Simulation summary

PET-OMat-S (machine-learned potential) run on Pd6Sc4TiV (space group #12) finished: average volume per atom = 17 Å3/atom
r²SCAN run on GaLi2LuS4 (space group #82) finished: average volume per atom = 22 Å3/atom
GGA-PBEsol run on Cl6CsNa2Rh (space group #148), at 6 GPa finished: average volume per atom = 23 Å3/atom
GGA-PBEsol run on Be2Cd2STe3 (space group #25) finished: average volume per atom = 25 Å3/atom
MS-B86bl run on HfFeIrZn (space group F-43m), on the lattice of TiFeIrZn finished: average DOS within approximately ±0.2 eV of the Fermi level = 0.914 states/eV per atom, ⟨vF⟩ = 2.728 10⁵ m/s, spin polarization near the Fermi level = -56.39 %, largest on-site spin moment = 0.663 μB
GGA-PBEsol run on BaRaCaWO6 (space group F-43m) finished: electron effective mass = 0.76 m_e
spline MEAM (force field) run on α-W, +0.75% uniaxial strain along [110] finished: E_strain = 1.154 meV/atom, applied uniaxial stress (σ > 0 for tension) = 3.034 GPa
HSE06+D3 run on AsF2O6PTi (space group #156) finished: density = 3.199 g/cm3, average nearest-neighbour interatomic distance = 1.614 Å, a-axis lattice constant = 5.347 Å, average distance from P to its 4 nearest neighbors = 1.516 Å, average distance from As to its 4 nearest neighbors = 1.658 Å
PET-OMat-S+D3(BJ) (machine-learned potential) run on Cl6MgZn2 (space group #12) finished: bulk modulus B = 26 GPa
TASK run on Cl6CsMoNa (space group #149), +2.4% biaxial strain in the (0001) plane, other dimensions held finished: net magnetization = 0.2 μB/atom
TASK run on BaNiZnCl6 (space group P312) (remark: doubtful) finished: reciprocal of the direction-averaged inverse hole effective mass = 7.424 m_e
rVV10 run on Ca3Sb2S4Te2 (space group R-3m) finished: electron effective mass = 0.21 m_e
HSE run on LiNaTe (space group #216) finished: calculated energy band gap = 3.4 eV
HSE run on F8SiSr2 (space group #12) finished: calculated minimum direct energy gap = 8.901 eV
GGA-PBEsol run on In2Te5 (space group #87), -4.5% biaxial strain in the (001) plane, other dimensions held finished: E_strain = 26.84 meV/atom, average in-plane stress (tensile positive) = -3.506 GPa
GGA-PBEsol run on Al4InIr5 (space group #123) finished: bulk modulus B = 231 GPa
r²SCAN+D3(BJ) run on rhombohedral Bi2Se3 (space group #166), -1.5% uniaxial strain along [0001] finished: average volume per atom = 29 Å3/atom; vs expt.: unstrained Bi2Se3 (R-3m): volume 28.38 Å³/atom (diffraction)
PET-OMAD-S (machine-learned potential) run on LuIn3GaN5 (space group R3m) finished: formation enthalpy = -0.4 eV per atom
r²SCAN+D3(BJ)-ATM run on NbZr2 (space group #191), on the lattice of HfZr2 finished: average DOS within approximately ±0.2 eV of the Fermi level = 1.292 states/eV per atom, ⟨vF⟩ = 3.299 10⁵ m/s
CHGNet 0.3.0 (machine-learned potential) run on As2Ga5N3 (space group #160), +1% biaxial strain in the (10-10) plane finished: E_strain = 0.952 meV/atom, average in-plane stress (tensile positive) = 0.865 GPa
r²SCAN run on LaScIn2N4 (space group C2/m) finished: calculated energy band gap = 1.9 eV
GGA-PBEsol run on MoSc3 (space group #71) finished: average volume per atom = 20 Å3/atom
r²SCAN+rVV10 run on F6NiPd (space group #148) finished: largest on-site spin moment = 1.702 μB
r²SCAN run on InPdSn (space group #216) finished: formation enthalpy = -0.4 eV per atom